Computed values

## Mg₂Ir₅GaB₂ in P4/mbm
r2SCAN meta-GGA results
interband ε_2 at 0.5 eV: 36
interband ε_2 at 0.75 eV: 37
interband ε_2 at 1 eV: 23
interband ε_2 at 1.25 eV: 14
interband ε_2 at 1.5 eV: 12
interband ε_2 at 2 eV: 15

## TlCaNdCl₆ in P-31c
r2SCAN+rVV10 results
CBM effective mass: 2.50 m0

## SrSO₄ in P6₄22
r2SCAN meta-GGA results
cell volume per atom: 16.8 Å³ per atom
experiment: SrSO4 (Pnma): volume 12.79 Å³/atom (diffraction)

## CsGdSeS in P-6m2
HSE06 hybrid DFT results
computed bandgap energy: 2.79 eV

## Ba₆RhPtAg₂ in P2₁/c
r2SCAN meta-GGA results
5p-projected electron count per Ba site in the occupied bands: 6.0
occupied Ba 5p band center relative to the Fermi level: -14.12 eV
4d-projected electron count per Rh site in the occupied bands: 9.1
occupied Rh 4d band center relative to the Fermi level: -1.73 eV
5d-projected electron count per Pt site in the occupied bands: 9.5
occupied Pt 5d band center relative to the Fermi level: -2.92 eV

## Mo₁₂NiSi₃ in Pmmm
r2SCAN meta-GGA results
interband ε_2 at 0.5 eV: 130
interband ε_2 at 0.75 eV: 72
interband ε_2 at 1 eV: 53
interband ε_2 at 1.25 eV: 43
interband ε_2 at 1.5 eV: 40
interband ε_2 at 2 eV: 35

## PbHoCuSe₃ in Pnma
r2SCAN meta-GGA results
mean net atomic charge of Pb from Bader analysis: 1.07 e
mean net atomic charge of Ho from Bader analysis: 1.86 e
mean net atomic charge of Cu from Bader analysis: 0.30 e
mean net atomic charge of Se from Bader analysis: -1.08 e

## NaLi₂NpBr₆ in R3
HSE06 hybrid DFT results
computed E_g (direct): 3.83 eV

## CoNi₃Rh in C2/c
r2SCAN meta-GGA results
E_f: 0.00 eV per atom

## Hf₂Fe₅AlB₂ in P4/mbm
r2SCAN meta-GGA results
Hf local moment: -0.22 μ_B
Al local moment: -0.06 μ_B
B local moment: -0.12 μ_B

## NbFeB₄ in P6/mmm
r2SCAN meta-GGA results
closest B–B contact distance: 1.77 Å
distance between the nearest iron and boron atoms: 2.28 Å
distance between the nearest niobium and boron atoms: 2.43 Å

## WMoTe4 in Cm
HSE06 hybrid DFT results
computed bandgap energy: 0.00 eV

## LiFeGe₂O₆ in C2/c
r2SCAN+U results
principal EFG component V_zz at the Li site: 0.134 ×10²¹ V/m²
η of the EFG at Li: 1
magnitude of C_Q(Li): 0.130 MHz
highest ν_NQR(Li): 0.075 MHz
principal EFG component V_zz at the Fe site: -3.77 ×10²¹ V/m²
η of the EFG at Fe: 0.63

## Mg₂Cu₂In in C2/m
r2SCAN meta-GGA results
mean Bader basin volume V_Bader of Mg: 6.8 Å^3
mean Bader basin volume V_Bader of Cu: 23.2 Å^3
mean Bader basin volume V_Bader of In: 27.9 Å^3

## AcGaOS2 in Pbcm
r2SCAN meta-GGA results
mean net atomic charge of Ga from Bader analysis: 1.59 e
mean net atomic charge of Ac from Bader analysis: 2.17 e
mean net atomic charge of O from Bader analysis: -1.38 e
mean net atomic charge of S from Bader analysis: -1.19 e

## Na₄ReO₅ in P-1
HSE06 hybrid DFT results
computed E_g (direct): 1.71 eV

## Ca₃LaTl₄ in R-3m
r2SCAN meta-GGA results
plasma frequency ω_p: 4.77 eV
v_F,rms: 6.48 ×10⁵ m/s
ρλ: 14.8 ×10⁻¹⁶ Ω m²
minimum plasma energy ħω_p: 4.73 eV
maximum plasma frequency: 4.86 eV
ρ × λ (best axis): 14.5 ×10⁻¹⁶ Ω m²

## K₃HoSi₃O₉ in Pmn2₁
r2SCAN meta-GGA results
distance between the nearest silicon and oxygen atoms: 1.60 Å
distance between the nearest holmium and oxygen atoms: 2.21 Å
distance between the nearest potassium and oxygen atoms: 2.62 Å

## La₂FePtO₆ in P-1
HSE06 hybrid DFT results
computed E_g (direct): 2.17 eV
computed band gap with SOC: 2.21 eV

## Pd8AgSn2 in Immm
r2SCAN meta-GGA results
distance between the nearest palladium and tin atoms: 2.69 Å
distance between the nearest palladium and silver atoms: 2.75 Å

## Ca2[B3O4(OH)4]Cl in P21/c
r2SCAN meta-GGA results
mean net atomic charge of Ca from Bader analysis: 1.65 e
mean net atomic charge of H from Bader analysis: 0.61 e
mean net atomic charge of B from Bader analysis: 2.43 e
mean net atomic charge of O from Bader analysis: -1.53 e
mean net atomic charge of Cl from Bader analysis: -0.79 e

## Ni₅CuZn₆ in Cmmm
r2SCAN meta-GGA results
distance between the nearest nickel and zinc atoms: 2.46 Å
distance between the nearest copper and zinc atoms: 2.49 Å

## RhPd in P3m1
r2SCAN meta-GGA results
cell volume per atom: 14.3 Å³ per atom

## TiNiPd in C2/m
r2SCAN meta-GGA results
unscreened free-carrier plasma energy ħω_p: 3.68 eV
unscreened plasma energy (minimum over polarisation directions): 3.38 eV
lowest bulk plasmon energy: 11.15 eV
solar absorptance at zero transmittance: 46 %
visible light transmission (VLT) through a 10 nm film: 18 %
spectral width of the hyperbolic regime: 0.00 eV